First-principles data

[r2SCAN+rVV10] Na3PO4 (Pmn21, orthorhombic): shear modulus G = 20 GPa, Young's modulus = 53 GPa
[r2SCAN] Ca3Ag3SiP2 (P-62m): total magnetic moment per atom = 0.00 μ_B/atom
[G0W0@r2SCAN] Cr2GaC MAX phase, start: r²SCAN: hot-electron lifetime at 2 eV (G0W0) = 2.04 fs, inelastic mean free path of electrons at 2 eV from one-shot GW = 0.7 nm, inelastic lifetime τ of 2 eV holes in the G0W0 approximation = 3.7 fs, inelastic scattering length of holes at 2 eV in the G0W0 approximation = 1.2 nm, inelastic mean free path of electrons at 5 eV from one-shot GW = 0.6 nm
[r2SCAN with the gap of HSE06, with independent particles] Cu2ZnIn2S5 (Cm, monoclinic): n_max at 1310 nm = 2.75
[PBEsol] Ti8C5 (R-3m): calculated density = 4.69 g/cm^3, ΔE vs. competing phases = 19 meV atom⁻¹, DOS at EF = 0.32 per eV per atom
[Meep, on r2SCAN+rVV10 with the gap of HSE06] InSbSe (P-3m1, trigonal): extinction ratio of the wire grid at 193 nm = 15.3 dB, TM transmittance of the wire-grid polarizer at 193 nm = 29 %
[Boltzmann equation in r2SCAN] Cs2Ti4O9 (C2/m, monoclinic): off-diagonal share of the lattice thermal conductivity at 300 K from r2SCAN Boltzmann transport = 20.29 %, κph anisotropy ratio (max/min, 300 K, r2SCAN-BTE) = 4.39, minimum over directions of the lattice thermal conductivity κl at 300 K from r2SCAN Boltzmann transport = 0.94 W/m·K, mean relative phonon linewidth at 300 K (BTE, r2SCAN) = 2.57 %, orientationally averaged κ_lat at 300 K from r2SCAN = 2.44 W/m·K
[r2SCAN] spinel ZnMn2O4: E_f = -2.00 eV per atom [lab value: formation enthalpy = -1337 kJ/mol (hetaerolite, 298.15 K)]
[Boltzmann equation in r2SCAN+rVV10] Cu2CdSnTe2Se2 (C2), temperature: 300: average lattice thermal conductivity at 300 K (r2SCAN+rVV10) = 3.87 W/m·K, minimum over directions of the lattice thermal conductivity κl at 300 K from r2SCAN Boltzmann transport = 3.43 W/m·K, κph anisotropy ratio (max/min, 300 K, r2SCAN-BTE) = 1.21, mean relative phonon linewidth at 300 K (BTE, r2SCAN) = 2.70 %, off-diagonal share of the lattice thermal conductivity at 300 K from r2SCAN Boltzmann transport = 2.28 %
[r2SCAN] cubic Laves phase GdNi2, (311) face: surface energy σ = 1.54 J m⁻²
[r2SCAN] Sc3GaS (Pnma, orthorhombic): calculated density = 3.96 g/cm^3, ΔE vs. competing phases = 24 meV atom⁻¹, crystal binding energy relative to isolated atoms = 4.73 eV per atom, DOS at EF = 0.51 per eV per atom
[r2SCAN+rVV10] orthorhombic BeSiN2 (Pna21, orthorhombic), (210) face (remark: may be polar): surface energy σ = 3.04 J m⁻²
[r2SCAN] K2BeO2 (P21/c), (102) surface: surface energy σ = 0.40 J m⁻²
[r2SCAN+rVV10] Mg2CdZn2Te5 (C2, monoclinic), (42-3) face: surface energy σ = 0.43 J m⁻²
[r2SCAN+rVV10] orthorhombic perovskite ZnGeO3: atomic volume = 9.2 Å³ per atom
[r2SCAN+rVV10] Pd3Te4 (P-3m1, trigonal): shear modulus G = 28 GPa, Young's modulus = 76 GPa
[r2SCAN] CaPt2Zn4 (P42/mnm): RMS Fermi velocity vF,rms = 9.04 10⁵ m/s, ωp,a = 5.30 eV, b-axis plasma energy ħω_p = 5.30 eV, ωp,c = 6.90 eV
[AMSET without the carriers' screening of phonons (r2SCAN's bands fitted to HSE06's, with spin-orbit coupling)] Cd4BeS5 (I-4, tetragonal): relative contribution of polar optical phonons to hole scattering in the pure crystal at 900 K = 94 %, ratio of the maximum p-type power factor along the best axis to the worst-axis power factor at the same carrier concentration (AMSET, 900 K) = 1.1, AMSET best-axis power factor S²σ at optimal hole doping at 900 K = 12.4 μW/(cm K²), p-type conductivity at p = 10¹⁹ cm⁻³ and 900 K (AMSET) = 5 S/cm, μp from AMSET at 900 K and 10¹⁹ holes/cm³ = 3 cm²/(V s)
[HSEsol] AlAs: atomic volume = 22.6 Å³ per atom [lab value: volume = 22.67 Å³/atom (diffraction)]
[r2SCAN, with PBEsol+U's ε∞] BaCa2RhO5 (Immm): total (electronic + ionic) dielectric constant = 26.5
[HSE06+D3] Cs2SnTe4 (Pnma, orthorhombic): calculated bandgap energy = 1.19 eV
[r2SCAN+rVV10] Al4TiO8 (C2/m): E_f = -3.34 eV per atom
[r2SCAN] Mg2SnGeAs4 (I-4): atomic volume = 26.1 Å³ per atom
[r2SCAN] Mg3FeAl3Ge2 (P-62m, hexagonal): maximum on-site magnetic moment = 1.06 μ_B, saturation magnetic polarisation Js = 0.00 T, magnitude of the spin polarisation of the Fermi-level density of states = 0.00 %, ferromagnetic stabilization energy relative to the lowest competing magnetic order = -19 meV per magnetic atom
[Boltzmann equation in PBEsol] Zn2Si2SbAs3 (C2), temperature: 300: mean κL at 300 K (BTE, PBEsol) = 13.90 W/m·K, lattice thermal conductivity along the least conductive direction at 300 K (BTE, PBEsol) = 13.27 W/m·K, κL,max/κL,min at 300 K from the PBEsol phonon BTE = 1.14, PBEsol-BTE average phonon linewidth normalized by frequency at 300 K = 0.63 %, κC/(κP + κC) at T = 300 K (PBEsol phonon BTE) = 0.50 %
[r2SCAN] BaNiOsO6 (P312, trigonal) (remark: the magnetic order is undecided): maximum on-site magnetic moment = 1.46 μ_B, saturation magnetic polarisation Js = 0.18 T, magnitude of the spin polarisation of the Fermi-level density of states = 98 %, ferromagnetic stabilization energy relative to the lowest competing magnetic order = -1 meV per magnetic atom
[r2SCAN] Ti3V3Si2B (P-62m, hexagonal) (remark: the magnetic order is undecided): maximum on-site magnetic moment = 0.76 μ_B, saturation magnetic polarisation Js = 0.00 T, magnitude of the spin polarisation of the Fermi-level density of states = 0.00 %, ferromagnetic stabilization energy relative to the lowest competing magnetic order = -1 meV per magnetic atom
[r2SCAN+D4] AsSe2 (C2, monoclinic): incompressibility = 17 GPa
[spin-polarised G0W0@HSE06] LiNi3O4 (C2/m, monoclinic), start: HSE06: separation between the conduction band edge and the lowest unoccupied d level in G₀W₀ starting from HSE06 = 0.00 eV
[r2SCAN+U] zircon GdVO4: atomic volume = 13.8 Å³ per atom [lab value: volume = 13.86 Å³/atom (293 K, diffraction)]
[r2SCAN] MgAl2GeN4 (Pmn21, orthorhombic), temperature: 300: κph ∥ c (300 K, BTE, r2SCAN) = 92.51 W/m·K
[r2SCAN] LaNi2Sn2 (I4/mmm, tetragonal): calculated density = 7.88 g/cm^3, ΔE vs. competing phases = 49 meV atom⁻¹, crystal binding energy relative to isolated atoms = 4.48 eV per atom, DOS at EF = 0.75 per eV per atom